DFT results

Zr3Pd2NiAl3 [P-62m]
functional: r²SCAN
electronic density of states near the Fermi level (within about 0.4 eV): 0.483 states/eV per atom

Nb2CN [P-6m2, No. 187]
functional: TM
electronic density of states near the Fermi level (within about 0.4 eV): 0.395 states/eV per atom

Zr3Nb5C4N4 [P1]
functional: HSE
electronic density of states near the Fermi level (within about 0.4 eV): 0.239 states/eV per atom

SrCa3Pt [Pm-3m, No. 221], neutral Sr-on-Pt antisite, 40-atom host supercell
functional: r²SCAN
electronic density of states near the Fermi level (within about 0.4 eV): 0.686 states/eV per atom

Ag5Cu2 [R-3m, No. 166]
functional: GGA-PBEsol
electronic density of states near the Fermi level (within about 0.4 eV): 0.271 states/eV per atom

LaAl2Si2 [I4/mmm, No. 139]
functional: r²SCAN
electronic density of states near the Fermi level (within about 0.4 eV): 0.472 states/eV per atom

LaCu2Sb2 [Cmme, No. 67], Pb atom occupying a Sb lattice site (5-fold site), 1 of 12 replaced
functional: OFR2
electronic density of states near the Fermi level (within about 0.4 eV): 0.273 states/eV per atom

Ir2Si [Pnma, No. 62]
functional: vdW-DF3-opt2
electronic density of states near the Fermi level (within about 0.4 eV): 0.493 states/eV per atom

Hf2Zr2CN3 [R-3m, No. 166]
functional: revTPSS
electronic density of states near the Fermi level (within about 0.4 eV): 0.287 states/eV per atom

TiPdTe4 [P-3m1]
functional: r²SCAN
electronic density of states near the Fermi level (within about 0.4 eV): 0.587 states/eV per atom

Ru2CoCu4Al [R3m, No. 160], Sn atom occupying an Al lattice site, 1 of 4 replaced
functional: r2SCAN+rVV10
electronic density of states near the Fermi level (within about 0.4 eV): 0.529 states/eV per atom
spin polarisation of the electronic states near the Fermi level: -6.41 %
total spin moment per cell: 13.77 μ_B
largest single-site spin moment (m_max): 2.133 μ_B

NiAg7 [Fm-3m, No. 225]
functional: vdW-DF-cx
remark: doubtful
electronic density of states near the Fermi level (within about 0.4 eV): 0.388 states/eV per atom

Hf3PtCu2Zn3 [P31m, No. 157], neutral C interstitial defect, 27-atom host supercell
functional: GGA-PBEsol
electronic density of states near the Fermi level (within about 0.4 eV): 0.596 states/eV per atom

ScCu6O8 [Fm-3m, No. 225]
functional: GGA-PBEsol
electronic density of states near the Fermi level (within about 0.4 eV): 0.427 states/eV per atom

LaCo2Ga5 [Immm, No. 71]
functional: HSE
electronic density of states near the Fermi level (within about 0.4 eV): 0.398 states/eV per atom

AgCu8In3 [Cm, No. 8]
functional: MS0
electronic density of states near the Fermi level (within about 0.4 eV): 0.365 states/eV per atom

Ca2HfZrSb4 [P2/m, No. 10], neutral Hf-on-Zr antisite, 32-atom host supercell
functional: AM05
electronic density of states near the Fermi level (within about 0.4 eV): 0.278 states/eV per atom

AuAgIn [P3m1, No. 156], Zn atom occupying an In lattice site (site 4 of 4), 1 of 16 replaced
functional: r²SCAN
electronic density of states near the Fermi level (within about 0.4 eV): 0.281 states/eV per atom

ZrIn2Al [I4/mmm, No. 139], Ga atom occupying an Al lattice site, 1 of 9 replaced
functional: GGA-PBEsol
electronic density of states near the Fermi level (within about 0.4 eV): 0.348 states/eV per atom

Ti3HfCN3 [Amm2]
functional: r2SCAN+SOC
electronic density of states near the Fermi level (within about 0.4 eV): 0.360 states/eV per atom

L21 Co2FeAl
functional: LDA (VWN)
electronic density of states near the Fermi level (within about 0.4 eV): 0.599 states/eV per atom
spin polarisation of the electronic states near the Fermi level: -25.01 %
largest single-site spin moment (m_max): 2.671 μ_B
measured: CoFe0.5Al0.5 (Pm-3m): ordered moment = 2.68 μB (film, 10 nm, for Fe, 300 K, XMCD sum rules)

Sr2NiAuN [P4/mmm, No. 123], neutral H interstitial defect, 30-atom host supercell
functional: HSE
electronic density of states near the Fermi level (within about 0.4 eV): 0.385 states/eV per atom

WMo3P6As2 [Cm, No. 8]
functional: r2SCAN-L
electronic density of states near the Fermi level (within about 0.4 eV): 0.199 states/eV per atom

ZnAl5 [P2/m, No. 10]
functional: GGA-PBEsol
electronic density of states near the Fermi level (within about 0.4 eV): 0.365 states/eV per atom